Fe2CoMn3 in P2/m was studied in PET-OMat-S (machine-learned potential), where its V/N equals 10.9 Å3/atom. Within r²SCAN, Zr3O in R-3c (+2.25% uniaxial strain along [11-20]) is found to have a V/N of 18.1 Å3/atom. In experiments on unstrained Zr3O (R-3c), the volume is 17.83 Å³/atom (diffraction).